Ba2MgH6 (P-3m1): calculated and measured properties

### Lattice constant c
| source | value | notes |
|---|---|---|
| r²SCAN | 4.513 Å | calculated |
| HSE06 | 4.507 Å | calculated |
| experiment | 4.515 Å | powder, diffraction |

### Lattice constant a
| source | value | notes |
|---|---|---|
| r²SCAN | 5.685 Å | calculated |
| HSE06 | 5.676 Å | calculated |
| experiment | 5.731 Å | 298 K, synchrotron powder XRD |